First-principles data

- h-BN, +2% (0001) biaxial strain, out-of-plane dimension fixed: GW (G0W0@LDA) calculated lowest direct band-gap energy E_dir 4.717 eV; vs experimental value: BN (hexagonal layered, P63/mmc): smallest direct gap 6.36 eV (film, 300 K, photocurrent excitation spectroscopy)
- KFe11O17 (space group R3m, No. 160): PBE+U lattice parameter a 6.004 Å, unit-cell parameter c 36.31 Å
- hexagonal Rb3Sb (space group P63/mmc), +2.4% biaxial strain in the (0001) plane: PBEsol strain energy 4.530 meV atom⁻¹, average of the two in-plane principal stresses (tension taken as positive) 0.621 GPa
- Ga7N2P5 (space group R3m, No. 160): PET-OMat-S (machine-learned potential) average volume per atom 18.2 A^3/atom
- ZrTiS4 (space group R-3m, No. 166): r2SCAN+rVV10 electronic density of states near the Fermi level (within about 0.2 eV) 0.370 states/eV per atom
- SnSi7C8 (space group Pm), +4.5% shear strain between [010] and [001]: PBE mean nearest-neighbour distance 1.899 Å, minimum first-shell coordination distance d_min of C 1.828 Å, longest C bond length in the first coordination shell 2.138 Å
- ScAlN2 (space group P4/mmm, No. 123): LDA electron effective mass m* 0.20 m_0
- FeAs (space group P63/mmc, No. 194): r2SCAN (remark: not the ground state) magnetization M 1.24 μB/atom
- Fe2CoPd (space group P-6m2, No. 187): vdW-DF electronic density of states near the Fermi level (within about 0.2 eV) 1.249 states/eV per atom, average vF 2.280 10⁵ m/s, near-EF spin polarization -75.51 %, maximum spin magnetic moment on a single atom 2.715 μ_B
- In6Se7 (space group P21/m), -2.25% biaxial strain in the (100) plane, other dimensions held: PET-MAD-S 1.6 (machine-learned potential) strain energy 7.934 meV atom⁻¹, average of the two in-plane principal stresses (tension taken as positive) -2.266 GPa
- TaReS2Se2 (space group P3m1, No. 156): rev-vdW-DF2 E_f -0.64 eV atom⁻¹
- MnFe3P4O16 (space group Pm, No. 6): r2SCAN magnetization M 0.04 μB/atom
- Pt5Pd2NiSi8 (space group Pm): PBE electronic density of states near the Fermi level (within about 0.4 eV) 0.281 states/eV per atom
- EuSrTi2O6 (space group P4/mmm, No. 123): MACE-MPA-0 (machine-learned potential) (remark: without LO-TO splitting) highest phonon wavenumber at q = 0 (without LO–TO splitting) 657 cm^-1
- rock salt ZnO, starting from the halite prototype: AM05 relative energy E_rel (reference: P42/mmc structure) -201.7 meV atom⁻¹
- Ba2LaTaO6 (space group C2/m, No. 12): PBEsol (remark: doubtful) electron effective mass m* 0.77 m_0